{"formula": "L12-ordered AuNi₃", "xc": "LAK", "mean density of states in a window of roughly ±0.2 eV centred on EF [states/eV per atom]": 1.168, "average band velocity magnitude at EF [10⁵ m/s]": 2.766, "spin polarization ratio near the Fermi energy [%]": -78.42, "highest spin moment of any atom [μ_B]": 0.857}
{"formula": "tetragonal BaZrIn₆", "sg": "#123", "case": "uniaxial [001] strain of +1%", "xc": "PBEsol", "cell volume per atom [A^3/atom]": 25.1}
{"formula": "monoclinic VNbO₄", "sg": "#7", "case": "-0.8% isotropic strain within the (001) plane", "xc": "PBEsol", "cell volume per atom [A^3/atom]": 10.7}
{"formula": "orthorhombic Ba₂SrTi₃O₉", "sg": "#65", "case": "uniaxial [100] strain of +0.8%", "xc": "r2SCAN", "longest O–neighbour distance in the first coordination sphere [Å]": 2.014, "mean transverse normal strain [%]": -0.178}
{"formula": "TiSn2S3Se3", "sg": "P3m1", "xc": "rev-vdW-DF2", "length of lattice vector a [Å]": 3.669, "unit-cell parameter c [Å]": 17.89, "D_calc [g/cm³]": 4.922, "average nearest-neighbour interatomic distance [Å]": 2.602}
{"formula": "trigonal NbZr₂W₃N₆", "sg": "#156", "xc": "PBE", "calculated energy band gap [eV]": 0.00}
{"formula": "rhombohedral LuLiH₂F₂", "sg": "#160", "xc": "SevenNet-l3i5+D3(BJ) (machine-learned potential)", "remark": "without LO-TO splitting", "highest phonon wavenumber at q = 0 (without LO–TO splitting) [1/cm]": 1346}
{"formula": "orthorhombic PtGe", "xc": "r2SCAN+rVV10", "mean density of states in a window of roughly ±0.2 eV centred on EF [states/eV per atom]": 0.229}
{"formula": "cubic ordered Si₀.₅Sn₀.₅", "sg": "#225", "xc": "r2SCAN", "cell volume per atom [A^3/atom]": 22.2}
{"formula": "ZrSi2Ge3", "sg": "Cm", "xc": "PBEsol", "calculated energy band gap [eV]": 0.00}
{"formula": "trigonal InGaAlP₃", "sg": "#156", "case": "+3% biaxial strain in (0001), no Poisson relaxation", "xc": "revPBE", "calculated min. direct gap [eV]": 0.969}
{"formula": "monoclinic ordered PtPdGe₀.₅Si₁.₅", "sg": "#6", "xc": "PBE", "mean density of states in a window of roughly ±0.2 eV centred on EF [states/eV per atom]": 0.251}
{"formula": "orthorhombic HfNbSi₄", "sg": "#38", "xc": "PET-OMAD-S (machine-learned potential)", "bulk modulus B0 [GPa]": 145}
{"formula": "rhombohedral NaNCO", "sg": "#160", "xc": "GW (G₀W₀@PBEsol)", "calculated min. direct gap [eV]": 7.836}
{"formula": "tetragonal KNbO₂S", "sg": "#99", "case": "+3% isotropic strain within the (001) plane", "xc": "HSE06@PBE", "calculated energy band gap [eV]": 3.34}
{"formula": "Cu2In5", "sg": "I4/mmm", "case": "at 8 GPa", "xc": "PBE", "cell volume per atom [A^3/atom]": 19.4}
{"formula": "cubic Y₃InP₄", "sg": "#221", "xc": "r2SCAN", "bulk modulus B0 [GPa]": 87}
{"formula": "cubic K₂SnCl₆", "xc": "PBE", "electron effective mass [mₑ]": 0.52}
{"formula": "Pt5AgCu3Al3", "sg": "P2/m", "case": "-3% biaxial strain in the (100) plane", "xc": "PBEsol", "calculated energy band gap [eV]": 0.00}
{"formula": "tetragonal Hf₂GeTiO₈", "sg": "#115", "xc": "PBE", "calculated energy band gap [eV]": 1.20}
{"formula": "tetragonal Zr₂TiMoN₄", "sg": "#119", "case": "+1% isotropic strain within the (001) plane", "xc": "PBEsol", "calculated energy band gap [eV]": 0.00}
{"formula": "trigonal HfZr₂S₆", "sg": "#164", "xc": "LDA", "remark": "doubtful: it includes the strain energy of another functional's geometry", "formation energy per atom [eV/atom]": -1.51}
{"formula": "TiN", "sg": "Fm-3m", "case": "on the lattice of HfN", "xc": "rSCAN", "bulk modulus B0 [GPa]": 114, "lab value": "unstrained TiN (Fm-3m): bulk modulus 292 GPa"}
{"formula": "TiWN2", "sg": "P-6m2", "case": "+2% biaxial strain in the (0001) plane", "xc": "PBEsol", "remark": "doubtful: the average over energy may be far from the value at the Fermi level itself, and can even change the other way", "mean density of states in a window of roughly ±0.2 eV centred on EF [states/eV per atom]": 0.500}
{"formula": "monoclinic ordered PbSe₀.₆Te₀.₄", "sg": "#12", "case": "-0.8% isotropic strain within the (0001) plane", "xc": "PBEsol", "cell volume per atom [A^3/atom]": 30.1}
{"formula": "monoclinic PdCrO₂", "sg": "#12", "case": "-2.25% isotropic strain within the (010) plane", "xc": "PBE", "calculated energy band gap [eV]": 0.00, "lab value": "unstrained PdCrO2 (delafossite, paramagnetic, R-3m): band gap 0 eV (metallic, no gap)"}
{"formula": "rutile TiO₂", "case": "uniaxial [001] strain of +1.2%", "xc": "GW (G₀W₀@PBE)", "calculated energy band gap [eV]": 2.95, "lab value": "unstrained TiO2 (rutile, P42/mnm): band gap 2.9 eV (indirect)"}
{"formula": "rhombohedral NiW", "sg": "#166", "xc": "PET-OMat-S (machine-learned potential)", "c11 [GPa]": 259.8, "c12 [GPa]": 256.2, "c13 [GPa]": 131.2, "c33 [GPa]": 391.3, "c44 [GPa]": 67.31}
{"formula": "tetragonal YInF₆", "sg": "#123", "case": "+0.75% isotropic strain within the (110) plane", "xc": "HSE06@PBE", "calculated energy band gap [eV]": 6.68}
{"formula": "trigonal ordered Cd₀.₅Hg₀.₅S₀.₅Se₀.₅", "sg": "#156", "case": "-1% isotropic strain within the (0001) plane", "xc": "Stillinger-Weber (force field)", "wavenumber of the lowest-lying optical phonon at the Brillouin zone centre (negative if imaginary) [1/cm]": 67.94}
{"formula": "rhombohedral PbGeSSe", "sg": "#160", "case": "using the PbSnSSe cell parameters", "xc": "PET-OMAD-S (machine-learned potential)", "wavenumber of the lowest-lying optical phonon at the Brillouin zone centre (negative if imaginary) [1/cm]": -33.32}
{"formula": "Pb2ZrSnO6", "sg": "P4/mmm", "xc": "r2SCAN+rVV10", "electron effective mass [mₑ]": 0.29}